BaSrTi2O6 (Fm-3m, cubic)
functional: RPBE
ΔE_f: -2.91 eV per atom

LuNiSi3 (Cmmm)
functional: B3LYP
atomic volume: 16.2 Å³/atom

TaPt3 (P2_1/m, monoclinic)
functional: r²SCAN+D4
lattice constant a: 4.882 angstrom
b-axis lattice constant: 5.553 angstrom
lattice parameter c: 9.304 angstrom
beta: 100.59 °

beta-NaFeO2
functional: PBE
ΔE_f: -1.53 eV per atom
measured: formation enthalpy -698.3 kJ/mol (orthorhombic, 298 K)

Sr4V2O4(Se2O5)(SeO3)4 (Fdd2, orthorhombic), geometry optimized with r2SCAN
functional: HSE06
calculated E_g (direct): 4.15 eV
measured: band gap 2.66 eV (powder, UV-vis diffuse reflectance)

tetragonal CsO2
functional: r²SCAN0
calculated E_g (direct): 3.68 eV

TlPbI3 (Cmcm, orthorhombic)
functional: PBEsol
atomic volume: 39.6 Å³/atom
measured: volume 40.81 Å³/atom (diffraction)

BaCu2GeS4 (P3_121, trigonal)
functional: r²SCAN+rVV10
atomic volume: 21.3 Å³/atom
measured: BaCu2GeS4 (P31): volume 21.65 Å³/atom (diffraction)